DFT results

DFT (PBEsol) predicts that SnGe in P63mc, No. 186 (+2.4% uniaxial strain along [0001]) has a volume of 29.0 A^3/atom. LDA (VWN) predicts that TlGaSeTe in R3m has a N(E) within ~0.2 eV of EF of 0.138 states/eV per atom. r2SCAN meta-GGA gives YGdAs2 in R-3m, No. 166 a total magnetic moment per atom of 1.75 μB per atom. DFT-LDA gives FeRu in R-3m (remark: not the ground state; doubtful) a volume of 11.6 A^3/atom. HSEsol gives Mg2CdZn2Te5 in Imm2 a calculated minimum direct band gap of 2.198 eV. In experiments on PbSnO3 (Fd-3m) at ambient pressure, the band gap is 2.8 eV (powder, UV-vis diffuse reflectance). GW (G0W0@PBE) gives cubic perovskite lead metastannate in Pm-3m, No. 221 (at 6 GPa) a calculated minimum direct band gap of 3.914 eV. DFT-LDA gives V2Te3 in R-3, No. 148 (on the lattice of Cr2Te3) a N(E) within ~0.2 eV of EF of 1.038 states/eV per atom, a spin polarisation in the vicinity of the Fermi level of 69.24 % and a largest on-site spin moment of 1.919 μ_B. WC gives HgPbSSe in R3m, No. 160 a directionally averaged hole effective mass (harmonic mean) of 0.528 m_0. MACE-MPA-0 (machine-learned potential) gives MgCaS2 in R-3m, No. 166 (on the lattice of SrMgS2) a softest optical mode frequency at q = 0 (negative if unstable) of 124.0 cm-1. GFN1-xTB (tight binding) predicts that hexagonal-diamond Ge in P63/mmc (+3% uniaxial strain along [11-20], other dimensions held) has a ΔE vs. the undeformed cell of 7.472 meV atom⁻¹ and an axial stress under uniaxial loading (tensile positive) of 3.147 GPa. DFT (PBE) predicts that B2 cobalt aluminide in Pm-3m, No. 221 (+1% biaxial strain in the (110) plane, other dimensions held) has a N(E) within ~0.2 eV of EF of 0.462 states/eV per atom, an average electron speed at the Fermi level of 2.989 10⁵ m/s, a ΔE vs. the undeformed cell of 3.153 meV atom⁻¹ and a mean in-plane stress σ∥ (positive = tensile) of 4.182 GPa. DFT (PBEsol) gives a 2D sheet of Sn2ZrHfSe8 (-1.5% biaxial strain in its plane) a mean nearest-neighbour (NN) spacing of 2.668 Å, an out-of-plane distance between the outermost atoms of 3.251 Å, a minimum first-shell distance around Se of 2.650 Å and a longest Se bond length in the first coordination shell of 2.757 Å. r2SCAN meta-GGA gives HgPbSeTe in R3m, No. 160 a volume of 30.0 A^3/atom. r2SCAN meta-GGA gives ZnHgCdTe3 in Imm2, No. 44 (+3% biaxial strain in the (001) plane, other dimensions held) a conduction-band effective mass of 0.04 m_0. DFT (PBE) predicts that SnTiPb2O6 in Pmm2, No. 25 has an E_form of -1.85 eV/atom. When unstrained K2Te3 (Pnma) is measured, the volume is 38.32 Å³/atom (diffraction). DFT (PBE) predicts that potassium tritelluride in Pnma, No. 62 (+2.25% biaxial strain in the (001) plane) has a volume of 40.4 A^3/atom. PET-OMat-S (machine-learned potential) predicts that Sn3TlN in Pm-3m (remark: without LO-TO splitting) has a maximum zone-center phonon frequency (no LO-TO splitting) of 64 cm-1. DFT (PBEsol) predicts that NiPtSi2 in Pmn21, No. 31 (+0.75% uniaxial strain along [010]) has a volume of 13.5 A^3/atom. HSE06 hybrid DFT gives BiNbLi2O6 in R3, No. 146 (R3 order with 23% unlike pairs) (remark: doubtful: it includes the strain energy of another functional's geometry) an energy per atom referenced to the R3-ordered phase with 46% unlike pairs of 96.95 meV atom⁻¹. optB88-vdW gives HfPbO2S in P4/mmm, No. 123 (at 15 GPa) a volume of 15.8 A^3/atom. DFT (PBE) gives CuMnSb in I-4m2 (-3% uniaxial strain along [100]) a total magnetic moment per atom of 0.00 μB per atom. PET-MAD-S 1.6 (machine-learned potential) gives FeSi-type RuSi in P213 (+2% biaxial strain in the (001) plane) a volume of 13.3 A^3/atom. DFT (PBE) gives CSiO4 in P-3m1, No. 164 (remark: doubtful) a conduction-band effective mass of 0.42 m_0. DFT (PBEsol) predicts that silver chromium disulfide in R3m, No. 160 (+1% biaxial strain in the (0001) plane) has a softest optical mode frequency at q = 0 (negative if unstable) of 43.16 cm-1. DFT (PBE) gives Ca3AsSb in Pmm2, No. 25 (+1% biaxial strain in the (001) plane) a longest As bond length in the first coordination shell of 3.048 Å and a relative change in the (001) interplanar spacing of -0.637 %. PET-OMAD-S (machine-learned potential) predicts that TiHfSr2O6 in P4/mmm, No. 123 (+1.5% biaxial strain in the (110) plane) has a volume of 13.0 A^3/atom. DFT (PBEsol) gives SnZrBa2Se6 in P4/mmm, No. 123 a density of 5.529 g/cm³, a mean nearest-neighbour (NN) spacing of 2.823 Å, a lattice parameter along the a axis of 5.227 Å, a cell length c of 10.54 Å and a mean bond length between the Se site and its 2 nearest neighbours of 2.620 Å. DFT (PBE) gives CrCeAsS in P4/nmm, No. 129 a total magnetic moment per atom of 0.00 μB per atom. DFT (PBE) predicts that Ba2CsAsCl2 in P-6m2, No. 187 (+2.25% uniaxial strain along [11-20]) (remark: without LO-TO splitting) has a maximum zone-center phonon frequency (no LO-TO splitting) of 158 cm-1. rSCAN gives TiNb in Pm-3m, No. 221 a calculated VBM–CBM gap of 0.00 eV. DFT-LDA gives AuLiSb in P4/nmm, No. 129 a density of 8.569 g/cm³ and a mean nearest-neighbour (NN) spacing of 2.737 Å. DFT (PBEsol) predicts that MoVLa2N4 in P-6m2, No. 187 (+3% biaxial strain in the (0001) plane) has a N(E) within ~0.2 eV of EF of 0.413 states/eV per atom, a ΔE vs. the undeformed cell of 17.27 meV atom⁻¹ and a mean in-plane stress σ∥ (positive = tensile) of 6.977 GPa.